First-principles data

Q: What does optB88-vdW give for Ti2ZrS5Se in P3m1?
A: The volume is 21 Å³/atom.

Q: What does PBEsol give for the Co-Pd compound CoPd5 in P-62m ((10-10) in-plane biaxial strain of +0.75%)?
A: The volume is 14 Å³/atom.

Q: What does LDA give for TiRh5 in Cmmm (at 15 GPa)?
A: The volume is 13 Å³/atom.

Measurements on unstrained TaPd2 (Immm) find a volume of 15.36 Å³/atom (diffraction).
Q: What does r²SCAN give for the Ta-Pd compound TaPd2 in Immm ((100) in-plane biaxial strain of -2.25%)?
A: The volume is 15 Å³/atom.

Q: What does r²SCAN give for InMoO4F in C2/m?
A: The volume is 17 Å³/atom.

Task: estimate the PET-OMAD-S+D3(BJ) (machine-learned potential) result for aluminum indium gallium arsenide (Al2InGa2As5) in Cm ((010) in-plane biaxial strain of +2.4%).
Answer: volume 24 Å³/atom

Q: What does r²SCAN give for lead tin sulfide (Pb7SnS8) in P4/mmm?
A: The volume is 26 Å³/atom.

Task: estimate the PET-OMat-S (machine-learned potential) result for Pt3Cu in I4/mmm.
Answer: volume 15 Å³/atom

In the lab, unstrained Mg3Sb2 (P-3m1) shows a volume of 26.18 Å³/atom (diffraction).
Q: What does PBEsol+D3 give for Mg3Sb2 in P-3m1 (+1% uniaxial strain along [0001])?
A: The volume is 25 Å³/atom.

Q: What does PBEsol give for scandium gallium aluminum nitride (Sc2GaAlN4) in P2/m?
A: The volume is 10 Å³/atom.

As measured, CdO (Fm-3m) has a volume of 12.94 Å³/atom (diffraction).
Task: estimate the r²SCAN result for rock-salt CdO.
Answer: volume 13 Å³/atom

Q: What does MACE-MPA-0+D3(BJ) (machine-learned potential) give for titanium zirconium tin sulfide (TiZrSnS6) in Cm ((001) in-plane biaxial strain of -0.8%)?
A: The volume is 21 Å³/atom.